α-silver antimony disulfide in C2/c, #15, initialized in the C2 phase
functional: PBE0
calculated band gap: 2.8 eV
lab value: band gap = 1.7 eV (miargyrite)

Li2MnGeSe4 in I-42m
functional: GGA-PBEsol
elastic constant C44: 13.22 GPa
largest spin moment on one atom: 4.196 μB
Poisson's ratio (Hill average): 0.347
longitudinal speed of sound in a polycrystal: 3.686 km/s
transverse speed of sound in a polycrystal: 1.784 km/s
elastic Debye temperature: 209.7 K

TaW3S4Se4 in Imm2, -1.6% biaxial strain in the (010) plane
functional: GFN1-xTB (tight binding)
density of states within about 0.4 eV of the Fermi level: 0.464 states/eV per atom

GaHg2RbTe4 in I222, #23, in the RbHg2InTe4 lattice
functional: DSH
calculated band gap: 2.2 eV

LiRa2ReO6 in Fm-3m
functional: GGA-PBEsol
energy of formation: -2.4 eV per atom

MnNiGe in P63/mmc, spins up-up-down-down
functional: r²SCAN
remark: doubtful
energy relative to the parallel start: -6.778 meV per Mn atom

O6Ta2Ti in C2/m, #12, ordered C2/m structure with 67% unlike-atom pairs
functional: r²SCAN
volume: 12 Å³ per atom

Nb4Ru5Al in P4/mmm, on the lattice of Mo4Ru5Al
functional: TM
calculated band gap: 0.0 eV

La2O6ScY in P-6m2, #187
functional: HSEsol
calculated smallest direct gap: 2.954 eV

GaMn2Pd8 in C2/m, #12
functional: GGA-PBEsol
remark: not the ground state
density of states within about 0.4 eV of the Fermi level: 0.717 states/eV per atom
spin polarisation near the Fermi level: 10.89 %
largest spin moment on one atom: 3.800 μB

PbSe2Sn2Te in Cmc21, #36
functional: GGA-PBEsol
hole mass (harmonic mean over directions): 0.537 m_e

GePrTi in P4/nmm, #129
functional: GGA-PBEsol
volume: 21 Å³ per atom
lab value: volume = 22.24 Å³/atom (diffraction)

FeNi3 in I4/mmm, #139
functional: HSE
volume: 11 Å³ per atom
lab value: FeNi3 (Pm-3m): volume = 11.14 Å³/atom (diffraction)

ordered CuBS0.5Se1.5 in C2, #5, ordered C2 structure with 42% unlike-atom pairs
functional: HSE
calculated band gap: 2.4 eV

Co2NbRu2Ti in Imm2, #44, (010)-plane biaxial strain: +2.25%
functional: MACE-MPA-0 (machine-learned potential)
energy relative to the unstrained cell: 12.37 meV/atom
mean in-plane stress, positive in tension: 6.040 GPa

ordered Hg0.5Zn0.5SiO3 in P3m1, #156
functional: r²SCAN
remark: doubtful: the gap is so narrow that the bands may be inverted
hole mass (harmonic mean over directions): 0.517 m_e